Formula  Symmetry  Case  Functional  Remark  Result  measured
KTlPdClBr<sub>3</sub>  Pm, monoclinic  -  r2SCAN  -  highest zone-centre vibration of the computed cell 293.1 cm⁻¹; energy of mixing from Tl2PdClBr3 and K2PdClBr3 in the Amm2 structure 0.856 meV/atom  -
Y<sub>3</sub>ZnIn<sub>2</sub>  P4/mmm, tetragonal  -  PBEsol  -  density of states within about 0.4 eV of the Fermi level 0.623 states/eV per atom; highest zone-centre vibration of the computed cell 190.8 cm⁻¹  -
LaAuZn<sub>2</sub>Ge  I4mm, tetragonal  -  PET-OMat-S (machine-learned potential)  without LO-TO splitting  top optical phonon 194 cm⁻¹  -
BaLa<sub>2</sub>TiO<sub>6</sub>  C2/m, monoclinic  -  PBEsol  -  hole mass (harmonic mean over directions) 1.740 m_e  -
CaGa<sub>3</sub>  Pm-3m, cubic  -  r2SCAN  -  energy of formation -0.3 eV per atom  -
TaTi3C2N2  I4/mmm  -  r²SCAN+D3(BJ)  -  density of states within about 0.2 eV of the Fermi level 0.337 states/eV per atom  -
Ga4SiGeSe2  I-4  -  r²SCAN+D3(BJ)  -  mean electron mass 0.08 electron masses  -
K<sub>4</sub>H<sub>2</sub>ClBr  P2/m, monoclinic  P = 8 GPa  r2SCAN  -  volume 21 Å³ per atom  -
wurtzite ZnO  P63mc  +2.4% biaxial strain in the (10-10) plane  rigid-ion Morse (force field)  -  lowest optical phonon at the zone centre (negative if imaginary) 102.5 cm⁻¹  -
Mg<sub>2</sub>CdC<sub>3</sub>N<sub>6</sub>  C2/m, monoclinic  -  PET-OMAD-S (machine-learned potential)  -  energy of formation -0.4 eV per atom  -
Mg<sub>2</sub>Cu<sub>3</sub>PtZn<sub>6</sub>  Imm2, orthorhombic  -  PBEsol  doubtful  energy of mixing from MgPt2Zn3 and MgCu2Zn3 in the P6/mmm structure -9.197 meV/atom  -
Zn2SSe  R3m  -1% biaxial strain in the (0001) plane  optB88-vdW  -  volume 22 Å³ per atom  -
fergusonite LaNbO<sub>4</sub>  C2/c, monoclinic  +0.8% uniaxial deformation along [001]  r2SCAN  -  calculated smallest direct gap 4.437 eV  unstrained LaNbO4 (monoclinic fergusonite, C2/c): band gap = 4.35 eV (powder, UV-vis diffuse reflectance)
Hf3NbCN3  P3m1  -  v2-sregTM  -  calculated band gap 0.0 eV  -
ordered Mg<sub>0.25</sub>Zn<sub>0.75</sub>S<sub>0.5</sub>Te<sub>0.5</sub>  R3m, rhombohedral  -  PET-OMAD-S+D3(BJ) (machine-learned potential)  without LO-TO splitting  top optical phonon 342 cm⁻¹  -
KHF2  R-3m  -  r²SCAN+D3(BJ)  -  lowest optical phonon at the zone centre (negative if imaginary) 138.5 cm⁻¹; mean electronic relative permittivity 1.678; long-wavelength refractive index (mean over directions) 1.295; birefringence (extraordinary less ordinary index) 0.044  KHF2 (I4/mcm): refractive index = 1.354 (single crystal, at 589 nm, in the basal plane)
ScCu2GaO4  P-3m1  -  r2SCAN  -  lattice constant a 3.099 Å; lattice constant c 11.45 Å; density 5.331 g/cm³; mean distance to the nearest neighbour 1.894 Å; shortest distance from O to its first shell of neighbours 1.833 Å; longest distance from O to its first shell of neighbours 2.034 Å  -
WMoRu<sub>5</sub>Cu  Amm2, orthorhombic  -  PBEsol  without LO-TO splitting  top optical phonon 255 cm⁻¹  -
Y<sub>2</sub>Fe<sub>2</sub>CSi<sub>2</sub>  C2/m, monoclinic  P = 3 GPa  r2SCAN  without LO-TO splitting  top optical phonon 873 cm⁻¹  -
CaAl2Te4  I422  -  PET-OMAD-S (machine-learned potential)  -  lowest optical phonon at the zone centre (negative if imaginary) 46.99 cm⁻¹  -
CaRu<sub>2</sub>Ga<sub>3</sub>  P6/mmm, hexagonal  -  PET-MAD-S 1.6 (machine-learned potential)  -  bulk modulus 116 GPa  -
PtGe2  Pnnm  -  PBEsol  -  lowest optical phonon at the zone centre (negative if imaginary) 73.05 cm⁻¹  -
BaPb<sub>3</sub>Ga<sub>4</sub>O<sub>10</sub>  P1, triclinic  -  PBEsol  doubtful  hole mass (harmonic mean over directions) 2.429 m_e  -
In<sub>4</sub>PNSb<sub>2</sub>  Amm2, orthorhombic  -  LDA  -  volume 26 Å³ per atom  -